Simulation summary

1. LiCo2Ge in I4/mmm, tetragonal: r2SCAN V/N 10.6 Å3/atom; vs measured: LiCo2Ge (Fm-3m): volume 11.41 Å³/atom (diffraction)
2. KInSe2 in P-3m1, trigonal: PBEsol CBM effective mass 0.14 m0
3. AlSb (aluminum antimonide), -3% strain along [111], no Poisson relaxation: HSE06 theoretical smallest direct gap 2.224 eV; vs measured: unstrained AlSb (zincblende, F-43m): smallest direct gap 2.3 eV (0 K, at zone centre)
4. BaTiPb2O6 in P4mm, tetragonal: PBEsol min. optical phonon freq. at Γ (imag. as negative) -70.69 1/cm
5. Nb3CrMo4 in P4/mmm, tetragonal: PBEsol density of electronic states g(E) within roughly 0.2 eV on either side of the Fermi level 0.568 states/eV per atom, shear modulus (VRH average) 86.64 GPa, Young's modulus (Voigt–Reuss–Hill average) 231.9 GPa, elastic tensor component C11 411.7 GPa, elastic tensor component C12 150.9 GPa, elastic tensor component C13 156.0 GPa
6. MgV2Se4 in C2/m, monoclinic: PBEsol (remark: without LO-TO splitting) highest optical phonon frequency at Γ 363 1/cm
7. Sr2SnTe3Se in Ama2, orthorhombic: HSE06 min. optical phonon freq. at Γ (imag. as negative) 32.11 1/cm
8. ordered BaMg0.5Cd0.5Zn2Au2 in C2/m, monoclinic, in the Ba2MgInAu4Zn4 lattice: vdW-DF2 density of electronic states g(E) within roughly 0.4 eV on either side of the Fermi level 0.442 states/eV per atom
9. ordered Ti0.5Hf0.5S0.5Se1.5 in P3m1, trigonal: r2SCAN+rVV10 V/N 23.0 Å3/atom
10. Mn2Sb (dimanganese antimonide) in P4/nmm, tetragonal: PBEsol (remark: not the ground state) min. optical phonon freq. at Γ (imag. as negative) 84.24 1/cm
11. MgTiCu4 in Cmmm, on the lattice of MgTiAu4: PET-OMAD-S (machine-learned potential) (remark: without LO-TO splitting) highest optical phonon frequency at Γ 209 1/cm
12. Ga3AlNAs3 in Pmm2: PBEsol V/N 19.4 Å3/atom
13. SrMgC2O6 in R-3, +2% biaxial strain in the (0001) plane: r2SCAN theoretical smallest direct gap 5.887 eV
14. CaInVF6 in P312, trigonal, uniaxial strain ε = -1.5% along [0001]: PBEsol (remark: doubtful: the gap is so narrow that the bands may be crossed or inverted) theoretical band-gap energy 0.07 eV
15. CsCl-type RhIn in Pm-3m, cubic, -0.8% (110) biaxial strain: r2SCAN density of electronic states g(E) within roughly 0.2 eV on either side of the Fermi level 0.567 states/eV per atom, average vF 4.236 10⁵ m/s, E_strain 1.731 meV atom⁻¹, average in-plane normal stress (+ tensile, − compressive) -2.171 GPa
16. Al2SnSe in I-42d, tetragonal, in the Al2SnTe lattice: DSH theoretical smallest direct gap 0.881 eV
17. Tl2HfCl2Br4 in C2/m, monoclinic: PET-OMAD-S (machine-learned potential) V/N 29.9 Å3/atom
18. CaCuGa2Si in Imm2: r2SCAN resistivity ρ at 300 K 15.9 uOhm cm
19. Rh4IrAl5 in P4/mmm, tetragonal: PBEsol resistivity ρ at 300 K 5.4 uOhm cm
20. LaYCo in Immm, orthorhombic, uniaxial strain ε = +1.6% along [100]: optB88-vdW theoretical band-gap energy 0.00 eV
21. HfPbO4 in Pmmm: LDA (remark: doubtful: it includes the strain energy of another functional's geometry) E_form -2.48 eV/atom
22. NbGe in P6_3/mmc, hexagonal, in the HfGe lattice: r2SCAN density of electronic states g(E) within roughly 0.2 eV on either side of the Fermi level 0.995 states/eV per atom, average vF 4.216 10⁵ m/s, Drude plasma energy ħω_p averaged over directions 5.415 eV, intraband plasma energy for polarisation parallel to the basal plane 4.926 eV, unscreened plasma frequency along c 6.280 eV, ρ0λ averaged over transport directions 8.165 10⁻¹⁶ Ω m²
23. Mg3V2O8 (magnesium orthovanadate) in Cmce, orthorhombic, +1% (001) biaxial strain: GAM V/N 11.6 Å3/atom
24. BiSbS3 in Pmn2_1, orthorhombic: PET-OMAD-S+D3(BJ) (machine-learned potential) (remark: without LO-TO splitting) highest optical phonon frequency at Γ 306 1/cm
25. MgPb2Zn2Se5 in I-4m2, tetragonal: HSE06 theoretical smallest direct gap 1.691 eV
26. W3Nb in Cmcm: HSE06 theoretical band-gap energy 0.00 eV
27. YTlS2 in R-3m, rhombohedral, in the YTlSe2 lattice: r2SCAN min. optical phonon freq. at Γ (imag. as negative) 23.90 1/cm, ε∞ (isotropic average) 6.050, static refractive index n(0) averaged over directions 2.460, ne − no 0.103
28. Hf5Zn in P-62m, hexagonal: rVV10 density of electronic states g(E) within roughly 0.2 eV on either side of the Fermi level 0.799 states/eV per atom
29. LaAu2Pt3 in Cmmm: BEEF-vdW E_form -0.62 eV/atom
30. Li2GaScO4 in P2/m: PBEsol V/N 9.4 Å3/atom
31. TaNbTiSi6 in P2: HSE06 V/N 14.2 Å3/atom
32. Sc2MoZn in P4/mmm, tetragonal: PBEsol E_form -0.05 eV/atom